DFT results

Compound; Symmetry; System; Functional; Remark; Result; measured
SrSi4O9; P-6c2; -; HSE06 hybrid DFT; -; calculated smallest valence-to-conduction band gap at the same k-point 6.595 eV; -
CaCrCl6; R-3; -; HSE06 hybrid DFT; -; formation energy -1.48 eV/atom; -
CoNbO3; R-3; -; WC; not the ground state; total magnetic moment per atom 0.40 μB/atom; -
Nb5Au2; I4/mmm; -; WC; -; average DOS within approximately ±0.2 eV of the Fermi level 0.970 states/eV per atom; -
Cs3RbOI2; Immm; -; DFT-LDA; -; formation energy -1.62 eV/atom; -
ordered SrSn0.5Ge0.5P2; I-4; -; HSE06 hybrid DFT; -; "calculated smallest valence-to-conduction band gap at the same k-point 1.976 eV; hole eff. mass (directional harmonic avg.) 0.353 m_e"; -
Cd4MgHgSe4Te2; Pmm2; at 1.5 GPa; r²SCAN0+SOC; -; calculated smallest valence-to-conduction band gap at the same k-point 1.922 eV; -
Sr4TiRuO8; Cmmm; -; HSE06 hybrid DFT; -; largest atomic spin magnetic moment 1.509 Bohr magnetons; -
Sc4LiCu2Zn; R-3m; -; r2SCAN meta-GGA; -; "average DOS within approximately ±0.2 eV of the Fermi level 0.799 states/eV per atom; Voigt–Reuss–Hill shear modulus 36.25 GPa; Hill-averaged Young's modulus 93.57 GPa; C11 130.2 GPa; C12 51.66 GPa; C13 44.20 GPa"; -
Ga4Al2As3Bi3; P3m1; -; r2SCAN meta-GGA; -; formation energy -0.18 eV/atom; -
thortveitite-type manganese pyrovanadate; -; -; PBEsol+U; -; mean atomic volume 12.6 Å³/atom; volume 12.85 Å³/atom (diffraction)
ordered In0.25Al0.75P0.25As0.75; Pmm2; uniaxial [001] strain of -2.4%; DD-RSH-CAM; -; calculated smallest valence-to-conduction band gap at the same k-point 1.989 eV; -
Ru2Co3Ni2; R3m; -; SevenNet-0 (machine-learned potential); not the ground state; mean atomic volume 12.0 Å³/atom; -
Cs2NaScCl6 double perovskite; Fm-3m; on the lattice of Cs2NaTbCl6; r2SCAN meta-GGA; -; "Poisson's ratio (Voigt–Reuss–Hill average) 0.223; vL (polycrystal) 3.101 km/s; transverse wave speed cT in a polycrystalline solid 1.852 km/s; Debye temperature from elastic constants 193.7 K"; -
Fe3Co3Pd2; Fmmm; -; r2SCAN meta-GGA; doubtful: it relaxed to a cell whose proportions differ from the given one's by over 8%; mean atomic volume 12.6 Å³/atom; -
Sr2CaBr6; C2/m; uniaxial [001] strain of -1.5%; PET-OMAD-S+D3(BJ) (machine-learned potential); -; mean atomic volume 31.2 Å³/atom; -
NbCr4Mo2; R-3m; lattice parameters set to VCr4Mo2 values; r2SCAN meta-GGA; -; "average nearest-neighbour interatomic distance 2.480 Å; mean distance d_avg of the 8 nearest atoms from the Nb site 2.588 Å"; -
C6H3F5O3Se; P-1; -; rVV10; without LO-TO splitting; highest Γ-point phonon frequency 3244 cm⁻¹; -
TaCo2; Fd-3m; -0.75% biaxial strain in the (001) plane; DFT (PBEsol); -; total magnetic moment per atom 0.18 μB/atom; -
Ce3Co2Zn2; C2/m; under 6 GPa pressure; r2SCAN meta-GGA; -; "distance from cerium to the furthest atom in its first coordination sphere 2.976 Å; relative volume variation -10.81 %"; -
Mg2Si; Fm-3m; +1.6% uniaxial strain along [111]; optB88-vdW; -; lowest optical phonon frequency at Γ (imaginary shown as negative) 250.6 cm⁻¹; -
GeTeF6; R-3; under 15 GPa pressure; DFT-LDA; -; mean atomic volume 11.8 Å³/atom; -
CuCo2GaTe4; I-42m; -; vdW-DF-cx; "not the ground state; doubtful"; formation energy 0.21 eV/atom; -
Zn2Sb2O7; C2/m; uniaxial [001] strain of -1.2%; DFT (PBEsol); -; mean atomic volume 14.3 Å³/atom; -
Hg3S2Te; P63mc; -; SevenNet-0 (machine-learned potential); -; mean atomic volume 30.2 Å³/atom; -
ordered In0.4Al0.6As0.8P0.2; I-4m2; -; PET-MAD-S 1.6 (machine-learned potential); -; mean atomic volume 24.5 Å³/atom; -
Cr8Al; I4/mmm; -1% uniaxial strain along [001]; r2SCAN meta-GGA; -; "average DOS within approximately ±0.2 eV of the Fermi level 0.667 states/eV per atom; strain-induced change in total energy 1.508 meV atom⁻¹; σ_uniaxial (tensile > 0) -4.400 GPa"; -
CrAl3; I4/mmm; -2% uniaxial strain along [001]; DFT (PBEsol); not the ground state; "lattice parameter a 3.810 Å; c-axis lattice parameter 15.63 Å; theoretical density 3.892 g/cc; average nearest-neighbour interatomic distance 2.694 Å; shortest Cr nearest-neighbour distance 2.694 Å; distance from chromium to the furthest atom in its first coordination sphere 2.750 Å"; -
Be2Cd3S4Te; R3m; -; PET-OMat-S (machine-learned potential); -; mean atomic volume 23.1 Å³/atom; -
C2H6Hg; P21/c; -; rVV10; doubtful; hole eff. mass (directional harmonic avg.) 2.115 m_e; -
FeNi5; Cmmm; -; DFT (PBEsol); -; mean atomic volume 10.5 Å³/atom; -
K5CoSeO2; P4/mmm; -; MACE-MPA-0 (machine-learned potential); -; lowest optical phonon frequency at Γ (imaginary shown as negative) 56.72 cm⁻¹; -